First-principles data

compound	symmetry	case	functional	remark	result	measured
SnSb7	R3m	+0.5% uniaxial deformation along [11-20]	DFT (LDA)	-	density of states within about 0.2 eV of the Fermi energy 0.327 states/eV per atom; E(ε) − E(0) 0.118 meV/atom; axial stress under uniaxial loading (tensile positive) 0.288 GPa	-
ordered Sn0.8Ge0.2Se2	P-3m1	-	PBE+D3(BJ)	-	heat of formation -0.32 eV/atom	-
FeCoPdNi	Pmmm	+1.2% shear strain between [001] and [100]	DFT-PBE	-	net magnetic moment μ 1.38 μB per atom	unstrained Fe0.25Co0.25Ni0.25Pd0.25 (alloy, Fm-3m): saturation moment per atom = 1.458 μB (50 K, isothermal magnetization curve)
chalcopyrite magnesium silicon phosphide	-	biaxially strained by +3% in the (001) plane, cell otherwise fixed	DFT-PBE	-	electron band mass 0.37 m_0	-
HCrO2	Cmcm	-	DFT (LDA)	doubtful	highest spin moment of any atom 2.369 μ_B	-
TiVO4	P-421m	-3% strain along the [001] axis, no transverse cell relaxation	DFT (r2SCAN)	-	density of states within about 0.4 eV of the Fermi energy 0.332 states/eV per atom; spin polarization near the Fermi level 98.70 %; highest spin moment of any atom 0.770 μ_B	-
VCoAg	Imm2	under biaxial strain of +1.5% in the (001) plane	DFT-PBE	doubtful	mean atomic volume 14.1 Å³ per atom	-
TiNF (titanium nitride fluoride)	F-43m	-	DFT (r2SCAN)	doubtful: the cell is unstable against strain in DFT	elastic stiffness constant C11 522.1 GPa; elastic stiffness constant C12 80.75 GPa; elastic stiffness constant C44 -51.15 GPa	-
LaH2F	P6/mmm	-	PW91	without LO-TO splitting	highest phonon wavenumber at q = 0 (without LO–TO splitting) 1108 cm^-1	-
ordered AgTa0.5Nb0.5O3	R-3	-	MACE-MPA-0 (machine-learned potential)	-	lowest optical phonon frequency at Γ (imaginary shown as negative) -124.5 cm^-1	-
ordered Zr0.5Ti0.5Cu	P4mm	-	EAM (force field)	-	G_Hill 40.37 GPa; VRH Young's modulus 108.8 GPa; elastic stiffness constant C11 201.5 GPa; elastic stiffness constant C12 44.94 GPa; elastic stiffness constant C13 107.8 GPa; elastic stiffness constant C33 145.3 GPa	-
NbSnS4	-	nanosheet	rSCAN	-	work function Φ 6.16 eV	-
ordered InP0.25As0.5Sb0.25	Pm	-	DFT-PBE	-	lowest optical phonon frequency at Γ (imaginary shown as negative) 34.37 cm^-1	-
w-boron nitride	P63mc	under biaxial strain of -0.8% in the (11-20) plane	DFT-PBE	-	electron band mass 0.42 m_0	-
ordered Ba0.5Ca0.5TiO3	P4/mmm	P4/mmm-ordered, unlike-pair fraction 67%	LAK	doubtful: it includes the strain energy of another functional's geometry	ΔE vs. Fm-3m order -9.266 meV/atom	-
NiTi	I4/mmm	-	DFT-PBEsol	-	mean atomic volume 13.0 Å³ per atom	NiTi (P21/m): volume = 13.64 Å³/atom (diffraction)